Calculated properties

At the LDA level, YAuO2 (space group P63/mmc) shows a calculated electronic band gap of 2.5 eV.
At the GW (G0W0 from PBEsol) level, wurtzite ZnS (space group P63mc) (at 4 GPa) shows a calculated electronic band gap of 3.6 eV. In experiments on ZnS (2H, P63mc) at ambient pressure, the band gap is 3.91 eV (2 K, gap at Gamma).
According to HSEsol, delafossite CuAlO2 (space group R-3m) has a calculated electronic band gap of 3.5 eV.
At the PBEsol level, rock-salt HfC (space group Fm-3m) (-3% uniaxial strain along [001]) shows a calculated electronic band gap of 0.0 eV.
According to GW (G0W0 from PBE), fluorite-type BaCl2 has a calculated electronic band gap of 7.9 eV.
According to r²SCAN, Nb3Ag (space group Cmmm) (on the lattice of Mo3Ag) has a calculated electronic band gap of 0.0 eV. When unstrained Nb3Ag (phase not stated) is measured, the band gap is 0 eV (a metal, no gap).
At the AM05 level, BaCd2Sb2 (space group P-3m1) shows a calculated electronic band gap of 0.0 eV.
At the rSCAN level, InAl2NAs2 (space group I-4m2) (+2% biaxial strain in the (001) plane) shows a calculated electronic band gap of 0.3 eV.
According to PBE, TaNbAg2 (space group P4/mmm) has a calculated electronic band gap of 0.0 eV.
At the HSE06@PBE level, CdCl2 (space group Pnnm) (on the lattice of CaCl2) shows a calculated electronic band gap of 3.5 eV. Experiment gives unstrained CdCl2 (R-3m) a band gap of 6.4 eV (single crystal, near-normal-incidence reflectance).
At the LDA level, rhombohedral Al4C3 shows a calculated electronic band gap of 1.3 eV. Measurements on Al4C3 (R-3m) find a band gap of 2.3 eV (single crystal, optical absorption).
At the LDA (VWN) level, NaCl-type KBr shows a calculated electronic band gap of 4.1 eV. As measured, KBr (Fm-3m) has a band gap of 7.4 eV.
At the PBE level, NaNGeO (space group R3m) shows a calculated electronic band gap of 0.6 eV.
According to revPBE, 2H delafossite CuYO2 has a calculated electronic band gap of 2.5 eV. Experiment gives CuYO2 (phase not stated) an optical gap of 3.5 eV.
According to HSE06, SiC (space group P3m1) (+1% uniaxial strain along [1-100]) has a calculated electronic band gap of 1.5 eV. In the lab, unstrained SiC (phase not stated) shows a band gap of 2.3 eV (298 K, one of two polymorphs).
At the r²SCAN level, TaGeSi (space group I4mm) shows a calculated electronic band gap of 0.0 eV. In experiments on TaGeSi (phase not stated), the band gap is 0 eV (metallic, no gap).
At the PBE level, KNa3Cl4 (space group Pm-3m) shows a calculated electronic band gap of 4.7 eV.
According to PBE, InB3N4 (space group P-43m) (+1.5% biaxial strain in the (001) plane, other dimensions held) has a calculated electronic band gap of 3.2 eV.
According to PBEsol, wurtzite ZnO (space group P63mc) (-1.5% biaxial strain in the (0001) plane) has a calculated electronic band gap of 0.7 eV. Experimentally, unstrained ZnO (hexagonal, P63mc) has a band gap of 3.3 eV.
According to PBE, NaNCO (space group R3m) (at 2 GPa) has a calculated electronic band gap of 4.6 eV.
At the TASK level, altaite (PbTe) shows a calculated electronic band gap of 1.6 eV. When it is measured, the band gap is 0.32 eV (direct).
At the HSE06@PBE level, ilmenite-type MgGeO3 (space group R-3) shows a calculated electronic band gap of 5.7 eV. In experiments on MgGeO3 (Pbca), the optical gap is 5.68 eV (polycrystal, 295 K, diffuse reflectance).
At the PW91+SOC level, rutile SnO2 shows a calculated electronic band gap of 1.0 eV. Measurements on it find a band gap of 3.6 eV (n-type).
At the PBEsol level, Y2C (space group R-3m) (+4.5% biaxial strain in the (0001) plane, other dimensions held) shows a calculated electronic band gap of 0.0 eV. Experimentally, unstrained Y2C (R-3m) has a band gap of 0 eV (metallic, no gap).
According to HSE06, Na3LiCl4 (space group Pm-3m) has a calculated electronic band gap of 6.8 eV.
At the PBE level, rock-salt HfN (-0.8% uniaxial strain along [110]) shows a calculated electronic band gap of 0.0 eV. Experiment gives unstrained HfN (Fm-3m) a band gap of 0 eV (a metal, no gap).
According to GW (G0W0 from PBE), HfPtSi (space group F-43m) (+1.5% biaxial strain in the (111) plane) has a calculated electronic band gap of 1.5 eV.
According to GW (G0W0 from PBEsol), LiC (space group Immm) has a calculated electronic band gap of 5.4 eV.
According to GW (G0W0 from PBE), AlInP2 (space group P-4m2) has a calculated electronic band gap of 2.1 eV. In the lab, Al0.5In0.5P (alloy, F-43m) shows a smallest direct gap of 2.69 eV (film, 5 K).
At the PBEsol level, zinc-blende BeSe (space group F-43m) (-1.5% uniaxial strain along [111]) shows a calculated electronic band gap of 2.3 eV. In the lab, unstrained BeSe (F-43m) shows a band gap of 4.2 eV.
According to r2SCAN+SOC, Ta2WN3 (space group P-62m) has a calculated electronic band gap of 0.0 eV.
According to PBEsol, TiSiC2 (space group R3m) (+2% biaxial strain in the (0001) plane) has a calculated electronic band gap of 1.3 eV.